Computed values

## Ca2N (R-3m), (11-20) surface, 3.6 Å film
PBE results
remark: doubtful
workfunction: 0.88 eV
lab value: Ca2N (R-3m): work function 3.5 eV (photoemission)

## pilsenite (Bi₄Te₃), (112̄0) surface, 4.4 Å thick film
PBE+D3 results
workfunction: 3.78 eV

## delta-WN(112̄0) slab (P6̄m2), 5.7 Å thick film
revPBE results
workfunction: 4.13 eV
lab value: WN (phase not stated): work function 5 eV

## palladium cobalt silicide PdCo₂Si₆ (P3̄m1), (101̄1) surface, 9.3 Å thick film
PBE results
workfunction: 5.04 eV